Simulation summary

| compound | symmetry | system | functional | remark | calculated band-gap energy [eV] | experiment |
|---|---|---|---|---|---|---|
| ordered Cd₀.₅Hg₀.₅S | R3m | +0.75% isotropic strain within the (101̄0) plane | HSE06 hybrid DFT | - | 1.0 | - |
| strontium plumbate | I4/mcm | - | HSE06 hybrid DFT | - | 0.9 | SrPbO3 (Pnma): band gap 1.76 eV (optical) |
| CuAl₈ | I4/mmm | ε_biax = +2% in the (001) plane, all other strains zero | HSEsol | - | 0.0 | - |
| Pd3Se4 | C2/m | -1.5% uniaxial strain along [100], other dimensions held | HSE06 hybrid DFT | - | 0.0 | - |
| BaSrSnBiO₆ | F4̄3m | - | r2SCAN meta-GGA | - | 0.0 | - |
| Ti₃NbAl₂ | P4/mmm | - | r2SCAN meta-GGA | - | 0.0 | - |
| Mo₂Al₃ | I4/mmm | under 4.5 GPa | HSE06 hybrid DFT | - | 0.0 | - |
| L12 Pt₃Sn | - | -2% uniaxial deformation along [111] | HSE12s | - | 0.0 | - |
| Rb₃K₂LiP₂ | R3̄m | - | DD-RSH-CAM | - | 1.8 | - |
| C2H6N4S2 | P21/c | - | HSE06+D3 | - | 2.7 | - |
| zirconium dioxide | Pnma | under 3 GPa | HSE06@PBE | - | 6.2 | ZrO2 (phase not stated) at ambient pressure: band gap 5.8 eV (indirect) |
| V₅Rh₆Ni | Immm | - | HSE06 hybrid DFT | - | 0.0 | - |
| GeSb₂S₄ | R3m | -0.8% isotropic strain within the (0001) plane | DFT-LDA | - | 0.2 | - |
| CoNi₂Ge | P4/mmm | - | AM05 | - | 0.0 | - |
| yttrium pentaphosphide | P2₁/m | +3% uniaxial deformation along [100] | AM05 | doubtful: the gap is so narrow that the bands may be crossed or inverted | 0.1 | - |
| Ni₂PSb₂Cl | P2₁ | - | r2SCAN meta-GGA | - | 0.0 | - |
| Sr₂Mn₄SnSi₃ | Amm2 | - | DFT (PBEsol) | - | 0.0 | - |
| CaCoRuGe₂ | F222 | ordered F222 structure | rev-vdW-DF2 | - | 0.0 | - |
| C5H9NO6S | P-1 | +1.5% uniaxial strain along [001] | HSE06+D3 | - | 4.6 | - |
| MoCl₆ | P3̄1m | under 1 GPa | GW (G0W0 from r2SCAN) | - | 2.3 | - |
| Zr3InN | Pm-3m | -1% uniaxial strain along [001] | HSE03 | - | 0.0 | - |
| LaNiGa₃ | I4mm | +0.75% uniaxial deformation along [001] | PBEsol+DMFT | - | 0.0 | - |
| C₂H₆Cl₂SSe | P2₁ | - | HSEsol | - | 3.9 | - |
| Ag₅SbS₄ | C2/m | +2% axial strain along [100] at fixed cross-section | SOGGA | - | 0.0 | unstrained Ag5SbS4 (stephanite, Cmc21): band gap 1.6 eV |
| copper metasilicate | Pmma | ε_biax = -2.4% in the (001) plane, all other strains zero | mBEEF | not the ground state | 1.5 | unstrained CuSiO3 (dehydrated dioptase, R-3): band gap 3.52 eV (powder, 300 K, UV-VIS reflectance) |
| Nb₈Co₃Cu | C222 | - | DFT (PBEsol) | - | 0.0 | - |
| RbKOsO₂F₄ | Cm | - | GLLB-SC | - | 2.8 | - |
| Hf₃TiCr₂Si₄ | Amm2 | +2% axial strain along [100] at fixed cross-section | HSE06 hybrid DFT | - | 0.0 | - |
| PtSe₂O₈ | C2/m | lattice fixed to that of PtS₂O₈ | TM | - | 2.0 | - |
| MnCoFe6Pt2Ni6 | Cm | - | HISS | - | 0.0 | - |
| AlB2-type chromium diboride | P6/mmm | - | TM | - | 0.0 | band gap 0 eV (a metal, no gap) |
| Ti₃S₄Te₂ | C2/m | lattice fixed to that of Hf₃S₄Te₂ | HSE06+D3(BJ) | - | 0.0 | - |